DFT results

## GaBP2 (space group P3m1, No. 156), uniaxial strain ε = +1% along [1-100]
DFT (r2SCAN) results
mean atomic volume: 15.9 Å³ per atom

## AuF3 (space group P6322)
HISS results
mean atomic volume: 14.7 Å³ per atom

## PbHgSTe (space group Pmm2, No. 25)
DFT-PBEsol results
remark: doubtful: it relaxed to a cell whose proportions differ from the given one's by over 8%
mean atomic volume: 34.6 Å³ per atom

## CaAgCuSi2 (space group I-4m2), at 4.5 GPa
HISS results
mean atomic volume: 17.0 Å³ per atom

## Cs3Au2Cl2Br3 (space group I4/mmm, No. 139)
optB88-vdW results
mean atomic volume: 37.0 Å³ per atom

## Cd2ZnTe3 (space group P3m1, No. 156), +1% (0001) biaxial strain
DFT (r2SCAN) results
mean atomic volume: 33.4 Å³ per atom

## aluminum oxide (Al2O3) (space group R3m, No. 160)
TM results
mean atomic volume: 9.1 Å³ per atom
measured: Al2O3 (R-3c): volume = 8.50 Å³/atom (diffraction)

## K3TaS4 (space group P-43m, No. 215)
SOGGA results
mean atomic volume: 56.3 Å³ per atom
measured: K3TaS4 (Pnma): volume = 29.71 Å³/atom (293 K, diffraction)